{"compound": "Sb2Sr2Te", "system": "slab model of the (101) surface, ~12 Å thick, indexed on the ordered crystal's axes, outermost Sb replaced by Bi", "method": "DFT (PBEsol)", "IP [eV]": 2.61}
{"compound": "Mg2NiO4Zn", "space_group": "Cmmm", "method": "rigid-ion Morse (force field)", "remark": "not the ground state", "Hill-averaged shear modulus GH [GPa]": 107.1, "VRH Young's modulus [GPa]": 267.9, "highest Γ-point phonon frequency of the simulation cell [cm⁻¹]": 713.8, "Mg3NiO4–Zn3NiO4 mixing energy (Cmmm endmembers as reference) [meV atom⁻¹]": 1.993, "Poisson's ratio νH in the Hill approximation": 0.251, "longitudinal sound speed in the polycrystalline material [km s⁻¹]": 7.815}
{"compound": "CdSeTe4Zn4", "space_group": "Cm", "method": "DFT (PBEsol)", "a-axis lattice constant [Å]": 7.427, "unit-cell edge length b [Å]": 4.288, "unit-cell parameter c [Å]": 17.76}
{"compound": "ZrTiSe3Te", "space_group": "P3m1", "system": "neutral Te-on-Ti antisite, 54-atom cell, from the pure elements", "method": "vdW-DF2", "remark": "doubtful: it includes the strain energy of another functional's geometry", "E_form [eV]": 4.27}
{"compound": "CuMgNiY", "space_group": "F-43m", "system": "(110) surface plane, 9.2 Å thick", "method": "r2SCAN+rVV10", "work function [eV]": 3.15}
{"compound": "InGa2N2As", "space_group": "P3m1", "system": "neutral N vacancy (next to 4 Ga), 48-atom cell, from the pure elements", "method": "DFT (PBEsol)", "remark": "doubtful", "E_form [eV]": 0.83}
{"compound": "Ti3V3C5N", "space_group": "P4/mmm", "system": "neutral C vacancy (site 1 of 3), 48-atom cell", "method": "HSE06 hybrid DFT", "remark": "doubtful", "total spin moment per cell [μ_B]": 2.672}
{"compound": "In4TeS3", "space_group": "Pm", "system": "neutral In vacancy (site 1 of 4), 32-atom cell", "method": "r2SCAN+SOC", "computed largest spacing between adjacent energy levels near the Fermi level [eV]": 0.834, "computed HOMO-LUMO gap [eV]": 0.000}
{"compound": "CuInSe3Sr", "space_group": "P2_1/m", "system": "(010) surface plane, 10.1 Å thick", "method": "DFT-LDA", "IP [eV]": 5.23}
{"compound": "ReSTe", "space_group": "F-43m", "system": "Rh substituting for Re, 1 in 16", "method": "optB86b-vdW", "remark": "doubtful: it includes the strain energy of another functional's geometry", "substitution energy E_sub [eV]": 0.80}
{"compound": "HfNbCSn", "space_group": "P63mc", "system": "(11-20) surface, 8.1 Å film", "method": "DFT-LDA", "DOS near EF (about ±0.2 eV) [states/eV per atom]": 0.514}
{"compound": "Cs2AgAuCl6", "space_group": "I4/mmm", "measured": "volume 29.98 Å³/atom (diffraction)", "method": "r2SCAN meta-GGA", "atomic volume [Å³ per atom]": 29.6}
{"compound": "Co4IrTi", "space_group": "F-43m", "system": "Nb_Ti defect, doped with 12.5% niobium", "method": "DFT (PBEsol)", "DOS near EF (about ±0.4 eV) [states/eV per atom]": 1.270, "spin polarisation near the Fermi level [%]": -50.58, "total spin moment per cell [μ_B]": 46.36, "maximum local spin moment [μ_B]": 1.494}
{"compound": "Ge2Ti3Zr", "space_group": "I4mm", "system": "(100) surface plane, 5.6 Å thick", "method": "HSEsol", "remark": "doubtful: it includes the strain energy of another functional's geometry", "surface energy [J m⁻²]": 2.33}
{"compound": "K2LaRuO6", "space_group": "Fm-3m", "system": "Ba substituting for K, 1 in 6", "method": "r2SCAN meta-GGA", "DOS near EF (about ±0.4 eV) [states/eV per atom]": 0.549}
{"compound": "Hg2MgTe5Zn2", "space_group": "R3m", "system": "(11-20) surface plane, 6.7 Å thick", "method": "HSE06 hybrid DFT", "surface energy [J m⁻²]": 0.23}
{"compound": "SbScSr", "space_group": "P4/nmm", "system": "(100) surface plane, 6.8 Å thick", "method": "MGGAC", "remark": "doubtful: the gap is so narrow that the bands may be crossed or inverted", "computed min. direct gap [eV]": 0.017}
{"compound": "S5SeTi2", "space_group": "Pm", "method": "r2SCAN+D3(BJ)", "conduction-band effective mass [m_0]": 0.82}
{"compound": "PtTi2", "space_group": "I4/mmm", "method": "HSE06 hybrid DFT", "DOS near EF (about ±0.4 eV) [states/eV per atom]": 0.465}
{"compound": "NO5Sc5", "space_group": "C2/m", "system": "neutral V_O defect (site 3 of 3), periodic cell with 33 atoms", "method": "r2SCAN meta-GGA", "DOS near EF (about ±0.4 eV) [states/eV per atom]": 0.263}
{"compound": "AtBa2N2", "space_group": "C2/c", "system": "(010) surface plane, 4.4 Å thick", "method": "rev-vdW-DF2", "remark": "doubtful", "DOS near EF (about ±0.2 eV) [states/eV per atom]": 0.466}
{"compound": "InAl2BP4", "space_group": "R3m", "system": "neutral O interstitial, 32-atom cell", "method": "HISS", "computed largest spacing between adjacent energy levels near the Fermi level [eV]": 0.995, "computed HOMO-LUMO gap [eV]": 0.995}
{"compound": "Cs3PoSe", "space_group": "P-6", "system": "S_Po defect (site 2 of 2), on 1 of 6 sublattice sites", "method": "HSE06 hybrid DFT", "substitution energy E_sub [eV]": 0.21}
{"compound": "CoAl6Ge2", "space_group": "P31m", "system": "neutral Ge vacancy, 27-atom cell, from the pure elements", "method": "r2SCAN meta-GGA", "remark": "doubtful", "E_form [eV]": 1.43}
{"compound": "I3Y2", "space_group": "C2/m", "system": "neutral V_I defect (site 3 of 3), 30-atom cell, I-rich growth conditions", "method": "MS0", "remark": "doubtful: it includes the strain energy of another functional's geometry", "E_form [eV]": 3.09}
{"compound": "Mg2RhZr", "space_group": "F-43m", "system": "neutral V_Rh defect, 32-atom supercell, referenced to the pure elements", "method": "AM05", "remark": "doubtful: it includes the strain energy of another functional's geometry", "E_form [eV]": 3.08}
{"compound": "BiGaPt2Zr2", "space_group": "I-42d", "method": "DFT (PBEsol)", "conduction-band effective mass [m_0]": 0.82}
{"compound": "Ag2Pd5Te", "space_group": "I4mm", "system": "Br_Te defect, on 1 of 4 sublattice sites", "method": "HISS", "DOS near EF (about ±0.4 eV) [states/eV per atom]": 0.267}
{"compound": "Al2As3Ga3P2", "space_group": "Cm", "system": "neutral V_As defect (next to 3 Al and 1 Ga), 30-atom supercell, referenced to the pure elements", "method": "SevenNet-0 (machine-learned potential)", "E_form [eV]": 3.17}
{"compound": "Nb2Pt2S4Se3Te", "space_group": "P1", "method": "rev-vdW-DF2", "remark": "doubtful: it relaxed to a cell whose proportions differ from the given one's by over 8%", "atomic volume [Å³ per atom]": 20.9}
{"compound": "Ca2InMg3Zn", "space_group": "P-1", "method": "PET-MAD-S 1.6 (machine-learned potential)", "polycrystalline transverse sound velocity [km s⁻¹]": 2.496, "Debye temperature from elastic constants [K]": 279.8}
{"compound": "In5PdSc", "space_group": "P4/mmm", "system": "Hf_Sc defect, on 1 of 4 sublattice sites", "method": "r2SCAN+SOC", "DOS near EF (about ±0.4 eV) [states/eV per atom]": 0.381}